GeBi2Te4 (R3m), -3% biaxial strain in the (0001) plane | optB88-vdW | calculated band-gap energy 0.27 eV; vs experimental value: unstrained GeBi2Te4 (R-3m): band gap = 0.18 eV
ZnSnBr6 (R-3) | DFT-PBEsol | calculated band-gap energy 0.85 eV
LuYO<sub>3</sub> (P3m1, no. 156), on the lattice of LaYO3 | DFT-PBEsol | calculated band-gap energy 3.56 eV
Ba<sub>3</sub>ZnP<sub>2</sub>S (P4/mmm, no. 123), at 1.5 GPa | PBE0 | calculated band-gap energy 1.52 eV
CaBe<sub>2</sub>As<sub>2</sub> (P-3m1, no. 164) | GW (G0W0@PBEsol) | calculated band-gap energy 1.39 eV
Mg<sub>6</sub>WTeO<sub>12</sub> (R-3, no. 148), on the lattice of Mg6TeSeO12 | PBE0@PBE | calculated band-gap energy 6.16 eV
HfZrTi<sub>2</sub>N<sub>4</sub> (C2/m, no. 12) | HSEsol | calculated band-gap energy 0.00 eV
LaAl<sub>7</sub>N<sub>8</sub> (P4/mmm, no. 123) | MS2 | calculated band-gap energy 0.00 eV
ordered Si<sub>0.5</sub>Ge<sub>0.5</sub> (R-3m, no. 166), +2% biaxial strain in the (10-10) plane | DFT (LDA) (remark: doubtful: the gap is so narrow that the bands may be crossed or inverted) | calculated band-gap energy 0.09 eV; vs experimental value: Si0.5Ge0.5 (alloy, amorphous): optical gap = 1.43 eV (film, hydrogenated a-Si,Ge:H, about 50 at.% Ge, magnetron sputtered, Tauc plot)
α-Ti (P63/mmc), +0.75% uniaxial strain along [0001] | DFT-PBE | calculated band-gap energy 0.00 eV; vs experimental value: unstrained Ti (P63/mmc): band gap = 0 eV (a metal, no gap)
Al<sub>3</sub>SbAs<sub>2</sub> (I-4m2, no. 119) | HSE06@PBE | calculated band-gap energy 1.78 eV
GeSn2N4 (Pm), at 4 GPa | HSE06+D3(BJ) | calculated band-gap energy 1.84 eV
scrutinyite (PbO<sub>2</sub>) | DFT-HSE06 (remark: doubtful: the step to a band edge, which was taken from another method's bands, may not hold here) | calculated band-gap energy 0.00 eV; vs experimental value: PbO2 (β, P42/mnm): optical gap = 1.7 eV
ordered InSe<sub>0.5</sub>S<sub>0.5</sub> (P6<sub>3</sub>mc, no. 186) | PBE+D3(BJ) | calculated band-gap energy 0.57 eV
AgAu2 (Immm), -3% biaxial strain in the (001) plane | DFT-PBEsol | calculated band-gap energy 0.00 eV
alpha-Li<sub>2</sub>O | DFT-HSE06 | calculated band-gap energy 6.64 eV; vs experimental value: band gap = 8.0 eV (single crystal)